At the HSE06 level, PtTa2 in P4/nmm shows a volume of 17.1 Å³/atom. According to PBEsol, Fr2Na3BrCl4 in Cm has a formation energy from the elements of -1.82 eV atom⁻¹. At the PBEsol level, In3BP3As in R3m shows a volume of 22.5 Å³/atom. According to HSE03, ZnV2Nb3 in Cmmm (remark: doubtful: it relaxed to a cell whose proportions differ from the given one's by over 8%) has a calculated band gap of 0.00 eV. According to r²SCAN+rVV10, LaIr3Ge2 in P6/mmm has a calculated band gap of 0.00 eV. According to PBEsol0, ZrBaSb2O8 in P-3m1 has a calculated band gap of 5.28 eV. At the SCAN level, SnHgSe2 in P4/mmm shows a formation energy from the elements of -0.23 eV atom⁻¹. According to RS-DDH, AuNaF6 in R-3 has a calculated band gap of 6.10 eV. At the MACE-MPA-0 (machine-learned potential) level, NbPd6Sn in P4/mmm shows a VRH shear modulus G of 68.97 GPa, an aggregate Young's modulus Y (VRH) of 180.9 GPa, a C11 of 244.5 GPa, a C12 of 120.4 GPa, a C13 of 122.2 GPa and a C33 of 224.5 GPa. According to HSE06, InNi2Ti in Fm-3m has a minimum optical phonon frequency ω_min at the Γ point (imaginary modes negative) of 104.2 cm^-1. According to MACE-MPA-0 (machine-learned potential), SnAu4Mg in F-43m has a formation energy from the elements of -0.15 eV atom⁻¹. According to PBEsol, InY3O6 in R3 has a mean high-frequency relative permittivity of 4.346, a long-wavelength index of refraction (isotropic average) of 2.085 and an optical birefringence (extraordinary minus ordinary) of -0.065. According to PBEsol, Al4NiRhRu2 in Pmm2 has a bulk modulus B0 of 204 GPa. At the LDA level, SrIr3Ga2 in P6/mmm (remark: doubtful) shows a near-Fermi-level density of states (DOS, window half-width ≈ 0.2 eV) of 0.512 states/eV per atom. According to HSE06, Nb2V3Al in R-3m has a near-Fermi-level density of states (DOS, window half-width ≈ 0.2 eV) of 0.742 states/eV per atom. According to PBEsol, hexagonal close-packed lutetium has a volume of 27.5 Å³/atom. Measurements on it find a volume of 29.50 Å³/atom (diffraction). According to r²SCAN+SOC, Ge2SeTe in R-3m (remark: doubtful: the gap is so narrow that the bands may be crossed or inverted) has a calculated band gap of 0.13 eV. At the HSE06 level, In3GaAsSb3 in R3m shows a calculated band gap of 0.00 eV. According to PET-MAD-S 1.6 (machine-learned potential), Ti3AlC in Pm-3m (+2.4% biaxial strain in the (001) plane, other dimensions held) (remark: without LO-TO splitting) has a maximum zone-center phonon frequency (no LO-TO splitting) of 660 cm^-1. According to LDA, Ir2ZnTi in P4/mmm (remark: doubtful: the cell and its end members may not have kept one structure) has a TiIr3–TiZn3 mixing energy (Pm-3m endmembers as reference) of -86.35 meV/atom. According to PBEsol, InLiHf2 in P4/mmm has a C13 of 84.54 GPa, a C33 of 116.9 GPa, a C44 of 67.06 GPa, a directionally averaged bare plasma frequency of 2.873 eV, an ab-plane unscreened plasma frequency of 2.861 eV and a Drude plasma frequency for light polarized along c of 2.897 eV. At the PBEsol+D4 level, CdMg4Se5 in R3m shows a calculated direct gap Eg,dir of 1.673 eV. At the HSE12 level, SnBi2CaO6 in R3 (uniaxial strain ε = +0.5% along [11-20]) shows a volume of 15.0 Å³/atom. According to r²SCAN+D4, Si2CN4 in Aea2 (remark: without LO-TO splitting) has a maximum zone-center phonon frequency (no LO-TO splitting) of 2341 cm^-1. According to LDA, Zn3MgS2Te2 in R3m (remark: doubtful: it includes the strain energy of another functional's geometry) has a formation energy from the elements of -0.64 eV atom⁻¹. At the PET-MAD-S 1.6 (machine-learned potential) level, SnCuNi2 in I4/mmm ((001) plane strained biaxially by +2%, remaining dimensions unchanged) (remark: without LO-TO splitting) shows a maximum zone-center phonon frequency (no LO-TO splitting) of 218 cm^-1. According to vdW-DF-cx, Mo2WTaN4 in Pmm2 has a near-Fermi-level density of states (DOS, window half-width ≈ 0.2 eV) of 0.472 states/eV per atom. According to r2SCAN, Al6GaP3As4 in R3m has a volume of 21.8 Å³/atom. According to HSE06, Ga2PAs in P3m1 has a lattice parameter a of 3.929 Å, a unit-cell edge length c of 19.43 Å, a crystallographic density Dx of 4.706 g/cm^3, an avg. NN distance rNN of 2.398 Å, a shortest P nearest-neighbour distance of 2.376 Å and a longest P–X distance (X = first-shell neighbor) of 2.396 Å. At the r2SCAN level, SrMgCu2Zn2 in P-3m1 (on the lattice of SrMgAu2Zn2) shows a calculated band gap of 0.00 eV. According to GW (G0W0@r²SCAN), MgSiS3 in R-3 has a calculated direct gap Eg,dir of 3.291 eV. According to r2SCAN, Mg2CaBa in P4/mmm (using the BaSrMg2 cell parameters) has a near-Fermi-level density of states (DOS, window half-width ≈ 0.2 eV) of 0.932 states/eV per atom and a Fermi velocity averaged over the Fermi surface of 4.022 10⁵ m/s.